MACE-MPA-0 (machine-learned potential) gives YGaAlN3 (Cm) (remark: without LO-TO splitting) a maximum zone-center phonon frequency (no LO-TO splitting) of 675 cm^-1. r2SCAN gives WRu3O8 (No. 10) (+1.5% equibiaxial strain in (001)) (remark: doubtful: the average over energy may be far from the value at the Fermi level itself, and can even change the other way) a mean density of states in a window of roughly ±0.4 eV centred on E_F of 0.522 states/eV per atom. Measurements on unstrained BaCu2SnSe4 (Ama2) find a volume of 26.37 Å³/atom (298 K, diffraction). PET-OMAD-S (machine-learned potential) gives barium copper tin selenide (No. 40) (-0.8% equibiaxial strain in (100)) an atomic volume of 25.5 Å³ per atom. MACE-MPA-0 (machine-learned potential) predicts that YScIn2N4 (R-3m) (-1.5% uniaxial strain along [11-20]) has a strain-induced change in total energy of 2.113 meV per atom and a σ (uniaxial, tension positive) of -3.516 GPa. PBEsol gives Ti2Ag (No. 139) (in the unit cell of Zr2Ag) (remark: doubtful) a mean density of states in a window of roughly ±0.2 eV centred on E_F of 0.677 states/eV per atom. When LaScO3 (perovskite, Pnma) is measured, the density is 5.786 g/cm³ (from unit-cell volume). r2SCAN predicts that lanthanum scandium oxide (No. 156) has a lattice constant a of 3.697 Å, a c-axis length of 5.866 Å, a mass per unit volume of 5.544 g/cc, a mean NN distance of 2.195 Å, a minimum distance from La to its nearest neighbors of 2.351 Å and a distance from lanthanum to the furthest atom in its first coordination sphere of 2.480 Å. PBE gives zinc-blende aluminum monophosphide (No. 216) (+1.6% equibiaxial strain in (110)) an atomic volume of 21.3 Å³ per atom. r²SCAN+rVV10 gives rutile niobium(IV) oxide (No. 136) (P = 3 GPa) a mean density of states in a window of roughly ±0.2 eV centred on E_F of 0.446 states/eV per atom. PET-OMat-S (machine-learned potential) gives V2CN (P4/mmm) (remark: without LO-TO splitting) a maximum zone-center phonon frequency (no LO-TO splitting) of 632 cm^-1. PBEsol predicts that TiTa2NbCo8 (No. 156) has a lattice constant a of 4.686 Å, a c-axis length of 7.615 Å, a mass per unit volume of 11.17 g/cc and a mean NN distance of 2.455 Å. PBE+D3(BJ) gives NiCdO4 (No. 38) a mean density of states in a window of roughly ±0.2 eV centred on E_F of 0.511 states/eV per atom, a spin polarization P close to the Fermi level of -16.53 % and a largest single-site spin moment (m_max) of 0.181 μ_B. r2SCAN gives GaIn6P7 (No. 160) (under biaxial strain of -2.4% in the (0001) plane, other dimensions fixed) a calculated bandgap of 1.10 eV. PBE predicts that Ga2CS (No. 156) has a calculated minimum direct energy gap of 1.046 eV. GLLB-SC predicts that TiSnO4 (No. 30) (uniaxially strained by -1.6% along [010]) (remark: doubtful) has a directionally averaged hole effective mass (harmonic mean) of 2.247 mₑ. PET-OMAD-S (machine-learned potential) gives Ag6CS (P-6m2) a frequency of the lowest Γ-point optical mode (negative values denote imaginary frequencies) of -215.2 cm^-1. vdW-DF2 gives a sheet of ZrReSe4 a mean density of states in a window of roughly ±0.2 eV centred on E_F of 0.368 states/eV per atom. optB88-vdW gives Ti2Co3Ag (No. 166) a net magnetization of 0.35 Bohr magnetons per atom. r²SCANh predicts that SrFe2HfO6 (R3) (+3% biaxial strain in the (0001) plane) has a calculated bandgap of 3.13 eV. HSE06@PBE gives KLi2BN2 (No. 139) a calculated bandgap of 4.83 eV. LDA gives KCuVN2 (No. 115) (-1.5% equibiaxial strain in (001)) (remark: doubtful) a spin polarization P close to the Fermi level of -4.40 % and a largest single-site spin moment (m_max) of 0.093 μ_B. PBE+U predicts that EuRe2AlC (No. 63) has an atomic volume of 17.0 Å³ per atom. PBEsol gives GeSi2O6 (No. 5) (uniaxially strained by +2.4% along [001]) an atomic volume of 13.2 Å³ per atom. Measurements on CdSnAs2 (I-42d) find a density of 5.716 g/cm³ (chalcopyrite, X-ray) and a = 6.092 Å (chalcopyrite, X-ray diffraction). PBEsol gives chalcopyrite CdSnAs2 (I-42d) a mass per unit volume of 5.639 g/cc, a mean NN distance of 2.629 Å, a lattice constant a of 6.111 Å, a c-axis length of 12.02 Å and an average Sn-site bond length (4 nearest neighbors) of 2.626 Å. When unstrained SnO2 (P42/mnm) is measured, the volume is 11.92 Å³/atom (diffraction). PBE predicts that cassiterite (tin(IV) oxide) (uniaxially strained by +3% along [001]) has an atomic volume of 12.7 Å³ per atom. PBE gives Lu3InN4 (No. 139) a directionally averaged hole effective mass (harmonic mean) of 0.302 mₑ. LDA predicts that MnP-type platinum monogermanide (No. 62) (under biaxial strain of +2.25% in the (001) plane, other dimensions fixed) has a mean NN distance of 2.482 Å, a minimum distance from Pt to its nearest neighbors of 2.482 Å and a distance from platinum to the furthest atom in its first coordination sphere of 2.996 Å. SevenNet-0 (machine-learned potential) predicts that Ti2RuIrO8 (No. 35) has a bulk modulus K of 222 GPa. r2SCAN predicts that ordered BaZr0.5Hf0.5O3 (No. 225) has an atomic volume of 14.7 Å³ per atom. MACE-MPA-0 (machine-learned potential) predicts that Au4PbSnP4 (No. 38) (under biaxial strain of -2.25% in the (001) plane, other dimensions fixed) has a strain-induced change in total energy of 13.25 meV per atom and a mean in-plane stress σ_∥ (positive = tensile) of -4.699 GPa. r²SCAN+rVV10 predicts that ordered Na0.5Li0.5CrF4 (No. 71) (+2.4% equibiaxial strain in (100)) has a largest single-site spin moment (m_max) of 2.374 μ_B. PBE predicts that ZrPt2CoSi4 (Pm) has a mean density of states in a window of roughly ±0.2 eV centred on E_F of 0.355 states/eV per atom. HSE06@PBE gives a sheet of platinum(IV) selenide (uniaxial strain of +4% in the sheet plane, transverse to the shortest primitive vector, no Poisson relaxation) an ionization energy of 6.07 eV.